Computed values

Q: What does DFT (r2SCAN) give for TaWMo2 (space group C2/m)?
A: The electron-phonon coupling constant λ is 0.202 and the mean free path le of conduction electrons at room temperature is 23.82 nm.

Q: What does DFT (r2SCAN) give for Li2RhGa (space group F-43m)?
A: The electron-phonon coupling constant λ is 0.315 and the mean free path le of conduction electrons at room temperature is 11.95 nm.

Q: What does DFT (r2SCAN) give for WNb2C3 (space group Amm2)?
A: The electron-phonon coupling constant λ is 1.071 and the mean free path le of conduction electrons at room temperature is 2.105 nm.

Task: estimate the DFT (PBEsol) result for Cu6SnSb (space group Fm-3m) (constrained to the Rh6SnSb lattice).
Answer: electron-phonon coupling constant λ 0.447 and mean free path le of conduction electrons at room temperature 8.996 nm

Task: estimate the DFT (r2SCAN) result for Mo2RuNi (space group Cmmm).
Answer: electron-phonon coupling constant λ 0.465 and mean free path le of conduction electrons at room temperature 6.852 nm

Task: estimate the DFT (r2SCAN) result for W2IrNi (space group Pmmm) (constrained to the W2IrPt lattice).
Answer: electron-phonon coupling constant λ 0.568 and mean free path le of conduction electrons at room temperature 5.366 nm

Task: estimate the DFT (r2SCAN) result for ZnCuGaAl (space group Cmme).
Answer: electron-phonon coupling constant λ 0.511 and mean free path le of conduction electrons at room temperature 10.56 nm

Task: estimate the DFT (r2SCAN) result for Sc2ZnSb (space group Amm2).
Answer: electron-phonon coupling constant λ 0.318 and mean free path le of conduction electrons at room temperature 5.003 nm

Task: estimate the DFT (r2SCAN) result for CdCuSi (space group F-43m).
Answer: electron-phonon coupling constant λ 0.474 and mean free path le of conduction electrons at room temperature 9.586 nm

Q: What does DFT (r2SCAN) give for SrCuZn2Sn (space group Imm2) (constrained to the SrAuZn2Sn lattice)?
A: The electron-phonon coupling constant λ is 0.673 and the mean free path le of conduction electrons at room temperature is 5.229 nm.

Task: estimate the DFT (r2SCAN) result for PtAuCuZn (space group Pmmm).
Answer: electron-phonon coupling constant λ 0.164 and mean free path le of conduction electrons at room temperature 29.77 nm

Q: What does DFT (r2SCAN) give for PtCu2Al (space group P2/m)?
A: The electron-phonon coupling constant λ is 0.309 and the mean free path le of conduction electrons at room temperature is 14.37 nm.

Q: What does DFT (r2SCAN) give for Sc2Ru3In (space group Cmmm)?
A: The electron-phonon coupling constant λ is 0.406 and the mean free path le of conduction electrons at room temperature is 6.034 nm.

Task: estimate the DFT (PBEsol) result for TiRe (space group Pm-3m).
Answer: electron-phonon coupling constant λ 0.305 and mean free path le of conduction electrons at room temperature 12.32 nm

Task: estimate the DFT (r2SCAN) result for Ru2RhAl3 (space group Cmmm).
Answer: electron-phonon coupling constant λ 0.291 and mean free path le of conduction electrons at room temperature 12.21 nm

Q: What does DFT (r2SCAN) give for rock-salt TiC (space group Fm-3m)?
A: The electron-phonon coupling constant λ is 0.207 and the mean free path le of conduction electrons at room temperature is 22.73 nm.

Task: estimate the DFT (PBEsol) result for WC-type niobium(III) nitride ((10-10) biaxial strain, ε = -2%) (remark: doubtful).
Answer: electron-phonon coupling constant λ 0.106 and mean free path le of conduction electrons at room temperature 21.89 nm
As measured, unstrained NbN (Fm-3m) has an electron–phonon coupling constant of 0.906 (by McMillan's formula).

Task: estimate the DFT (r2SCAN) result for PtCoO2 delafossite (sheared by +2.25% between the [0001] and [11-20] axes).
Answer: electron-phonon coupling constant λ 0.065 and mean free path le of conduction electrons at room temperature 66.23 nm

Task: estimate the DFT (r2SCAN) result for NiAl5 (space group C2/m).
Answer: electron-phonon coupling constant λ 0.350 and mean free path le of conduction electrons at room temperature 13.12 nm

Task: estimate the DFT (r2SCAN) result for molybdenum diphosphide (space group C2/m).
Answer: electron-phonon coupling constant λ 0.332 and mean free path le of conduction electrons at room temperature 6.595 nm

Task: estimate the DFT (r2SCAN) result for Li3Te (space group Pm-3m).
Answer: electron-phonon coupling constant λ 0.185 and mean free path le of conduction electrons at room temperature 17.29 nm

Q: What does DFT (r2SCAN) give for MgTiNi2 (space group Fm-3m) (remark: doubtful: two programs disagree under PBEsol)?
A: The electron-phonon coupling constant λ is 0.366.

Q: What does DFT (PBEsol) give for HfNb2TaC4 (space group Pmmm) (constrained to the TiNb2TaC4 lattice)?
A: The electron-phonon coupling constant λ is 0.614 and the mean free path le of conduction electrons at room temperature is 5.838 nm.

Task: estimate the DFT (PBEsol) result for TaMo2 (space group Cmcm) (constrained to the WMo2 lattice).
Answer: electron-phonon coupling constant λ 0.270 and mean free path le of conduction electrons at room temperature 17.44 nm

Q: What does DFT (PBEsol) give for Ta2TiMoP4 (space group Pmm2) (remark: doubtful)?
A: The electron-phonon coupling constant λ is 0.101 and the mean free path le of conduction electrons at room temperature is 20.11 nm.

Q: What does DFT (r2SCAN) give for HfAuCuIn (space group F-43m)?
A: The electron-phonon coupling constant λ is 0.477 and the mean free path le of conduction electrons at room temperature is 6.385 nm.

Task: estimate the DFT (r2SCAN) result for ordered W0.5Mo0.5Si (space group P2_1/m) (remark: doubtful).
Answer: electron-phonon coupling constant λ 0.074 and mean free path le of conduction electrons at room temperature 33.62 nm

Task: estimate the DFT (r2SCAN) result for Mo2IrNi (space group Pmmm).
Answer: electron-phonon coupling constant λ 0.491 and mean free path le of conduction electrons at room temperature 6.758 nm

Task: estimate the DFT (r2SCAN) result for SrCaCdGa (space group F-43m).
Answer: electron-phonon coupling constant λ 0.684 and mean free path le of conduction electrons at room temperature 5.409 nm

Task: estimate the DFT (r2SCAN) result for NbW (space group Cmmm) (pressure: 7.5 GPa).
Answer: electron-phonon coupling constant λ 0.284 and mean free path le of conduction electrons at room temperature 16.09 nm

Q: What does DFT (r2SCAN) give for LaYIr4 (space group F-43m)?
A: The electron-phonon coupling constant λ is 0.277 and the mean free path le of conduction electrons at room temperature is 4.490 nm.

Q: What does DFT (r2SCAN) give for fluorite-type lanthanum dihydride ((110) biaxial strain, ε = +1%)?
A: The electron-phonon coupling constant λ is 0.266 and the mean free path le of conduction electrons at room temperature is 7.863 nm.